Computed values

[r²SCAN] Y5Ir2Si (I4/mcm): magnetization M = 0.0 μB per atom
[r²SCAN] CuPSe (Pnma): heat of formation = -0.2 eV atom⁻¹
[r²SCAN] Li3CaSbO5 (P-1): computed band gap Eg = 4.1 eV
[r²SCAN] BiIr3S6(0001) slab (P-31c): surface energy per unit area = 0.4 J m-2
[r²SCAN] HfSnGeO6 (Pna21): magnetization M = 0.0 μB per atom
[r²SCAN+rVV10] LiCu3Bi8Te2 (P3m1): volumetric mass density = 8.66 g/cm3, energy above the lowest-energy combination of other phases = 94 meV/atom, atomisation energy per atom = 2.90 eV atom⁻¹, DOS at EF = 0.093 per eV per atom
[strained cells' levels (r²SCAN, without spin-orbit coupling)] Y2Sc2Te2Se3S2 (P-1), temperature: 600, bands: hse06, carriers: holes, doping: 19: DP constant for holes = 6.8 eV
[r²SCAN] Dy3BiO3 (P-1): atomic volume = 21 Å^3/atom
[r²SCAN+rVV10, for one domain at 0 K] Mg2TeS (Pna21): unsigned longitudinal piezoelectric modulus d in the c direction = 11.5 pC/N
[optB86b-vdW] TiBr2 (P63/mmc): volumetric mass density = 5.08 g/cm3, energy above the lowest-energy combination of other phases = 20 meV/atom; vs experiment: TiBr2 (CdI2 type, P-3m1): density = 4.66 g/cm³ (X-ray diffraction)
[r²SCAN] Cu5Te4 (P4mm): heat of formation = -0.1 eV atom⁻¹
[r²SCAN] Co2NiPt(112) slab (P42/mmc): surface energy per unit area = 2.0 J m-2
[r²SCAN] Cr2AlB2 MAB phase: heat of formation = -0.4 eV atom⁻¹
[PBEsol] Sc2O (C2/c): heat of formation = -2.1 eV atom⁻¹
[r²SCAN] Zr2AlN MAX phase(10-10) slab: E_vac − EF = 3.6 eV
[r²SCAN+rVV10] RhIrSe3 (P21/c): atomic volume = 18 Å^3/atom
[r²SCAN] HfTiOs2 (Fm-3m): heat of formation = -0.7 eV atom⁻¹
[r²SCAN+rVV10] MgGa2WO4Se2 (P3m1): rigidity modulus = 38 GPa, elastic modulus = 97 GPa
[r²SCAN+U] TlCuO2 (R-3m): magnetization M = 0.0 μB per atom
[Boltzmann equation in r²SCAN+U] NiAlBO4 (Pnma), temperature: 300 (remark: without scattering by spins): r2SCAN+U direction-averaged lattice thermal conductivity κL at 300 K = 17.2 W/(m·K), lattice thermal conductivity along the least conductive direction at 300 K (BTE, r2SCAN+U) = 11.39 W/(m·K), lattice thermal conductivity anisotropy κ_max/κ_min at 300 K (r2SCAN+U, BTE) = 1.79
[r²SCAN] Zr3Al2SiN (Fd-3m): magnetization M = 0.0 μB per atom
[r²SCAN] HfAl4C4(0001) slab (P63mc) (remark: may be polar): surface energy per unit area = 1.2 J m-2
[HSE06] β-Y2Si2O7: computed smallest direct gap = 6.60 eV, bandgap calculated with spin–orbit coupling (SOC) = 6.60 eV
[r²SCAN] Ca3Mg6SnGeSi3(11-20) slab (P63): ionisation energy = 2.5 eV
[HSE06, with a core hole] La15Al15HfSnO48 (R3), element: O: HSE06 range of O 1s core-level binding energies over all sites = 0.55 eV
[HSE06+D3] AgAlSi2P4 (Pmn21): heat of formation = -0.3 eV atom⁻¹
[HSE06] Cs2PtSe12 (P213): computed smallest direct gap = 1.91 eV
[r²SCAN] ScAuSi (F-43m): atomic volume = 19 Å^3/atom; vs experiment: ScAuSi (P-6m2): volume = 17.42 Å³/atom (diffraction)
[r²SCAN] CrO2 (Pnma): heat of formation = -2.1 eV atom⁻¹; vs experiment: CrO2 (P42/mnm): formation enthalpy = -599 kJ/mol (298 K, thermochemical tables)
[PBEsol] BiP (C2/m), (10-1) surface: surface energy per unit area = 0.2 J m-2
[r²SCAN with the coupling to phonons] Tc5Si3 (P63/mcm), spin-orbit: if heavy: Sommerfeld constant from r2SCAN with any spin-orbit coupling correction included = 18.45 mJ/(mol K²)
[r²SCAN+U] W7O18(PO4)2 (P321): computed smallest direct gap = 2.85 eV